Calculated properties

## BaMgGe (P4/nmm), elements: metals
r2SCAN results
minimum site-exchange energy of two unlike atoms: 2.98 eV

## LaVO3 (Pnma), (21-1) surface
r2SCAN results
remark: perhaps lowered by a distortion
surface energy: 1.32 J m-2

## Ba$_3$BeO$_4$ (R$\bar{3}$c)
SCAN results
crystallographic density D$_x$: 5.75 g/cc

## Sc15VRu8Pt8 (F-43m), (100) surface
r2SCAN results
surface energy: 2.16 J m-2

## zinc indium selenide (Fd$\bar{3}$m)
a fit to the RPA's screening (on r²SCAN's bands) results
inverse screening length μ: 1.23 Å⁻¹

## In$_3$SbSe$_3$ (P3m1)
r²SCAN+rVV10 results
crystallographic density D$_x$: 5.49 g/cc
energy relative to competing phases: 12 meV atom⁻¹
energy of cohesion: 3.24 eV atom⁻¹

## LiPt2 (P-3m1)
r²SCAN+rVV10 results
calculated band gap E$_g$: 0.00 eV

## Sc$_2$Pd$_8$Si$_3$As$_2$ (Cmce)
r2SCAN results
volume per atom: 16.2 Å³/atom

## ZnIn$_2$SnN$_4$ (I$\bar{4}$2m)
HSE06 results
calculated E$_g$ (direct): 0.85 eV
calculated E$_g$ (with SOC): 0.85 eV
crystallographic density D$_x$: 6.74 g/cc
energy relative to competing phases: 72 meV atom⁻¹

## Ti$_4$Au$_4$C$_3$ (P$\bar{3}$m1)
r2SCAN results
crystallographic density D$_x$: 11.21 g/cc
energy relative to competing phases: 2 meV atom⁻¹
energy of cohesion: 5.70 eV atom⁻¹
DOS(E$_F$): 0.28 per eV per atom

## CsIr2Al9 (P6/mmm)
r2SCAN results
K$_0$: 83 GPa

## calcium yttrium aluminate (I4mm)
an estimate of Ce³⁺'s light (r²SCAN+U ΔSCF and a learned potential's force constants) results
predicted Stokes shift ΔS of the Ce³⁺ activator: 0.47 eV
estimated FWHM of each of the two Ce³⁺ emission bands at 300 K: 292 meV

## SnV$_{16}$S$_{24}$ (P$\bar{1}$)
r2SCAN results
crystallographic density D$_x$: 3.87 g/cc
energy relative to competing phases: 21 meV atom⁻¹
energy of cohesion: 4.84 eV atom⁻¹

## BaCaY$_2$F$_{10}$ (Cmc2$_1$)
HSE06 results
calculated E$_g$ (direct): 8.98 eV

## Hf$_2$ZrO$_6$ (P$\bar{3}$1m)
r2SCAN results
modulus of rigidity: 107 GPa
E: 275 GPa

## YZr$_3$N$_4$ (P6$_3$mc)
r2SCAN results
volume per atom: 12.7 Å³/atom

## Sc$_2$Zr$_3$Si$_3$ (P6$_3$/mcm), (0001) surface plane
r2SCAN results
E$_{vac}$ − E$_F$: 3.04 eV

## La$_3$CrRu$_9$Rh$_2$As$_{36}$ (P$\bar{3}$)
r2SCAN results
remark: the magnetic order is undecided
maximum magnetic moment on an individual atom: 2.59 μ_B
saturation magnetic polarisation J$_s$: 0.04 T
spin polarization ratio at the Fermi energy (absolute value): 71 %
E(lowest non-FM order) − E(FM): 2 meV per magnetic atom

## Ca16La7Sb8AsO48 (P1)
r²SCANh results
calculated band gap E$_g$: 4.58 eV

## KNaAg$_2$Zn$_2$Si$_2$O$_8$ (P1)
r2SCAN results
magnetic moment per atom: 0.00 μB/atom

## La$_2$Ti$_3$O$_9$ (I23)
r2SCAN results
volume per atom: 13.3 Å³/atom

## Y$_{12}$O$_{12}$(CN$_2$)$_4$TeSe (P2$_1$/m)
r2SCAN results
crystallographic density D$_x$: 4.72 g/cc
energy relative to competing phases: 23 meV atom⁻¹
energy of cohesion: 6.76 eV atom⁻¹

## Mg2RuCl6 (R-3, #148)
HSE06 results
calculated band gap E$_g$: 3.68 eV

## La$_3$S$_2$F$_2$ (R$\bar{3}$m)
r2SCAN results
volume per atom: 21.7 Å³/atom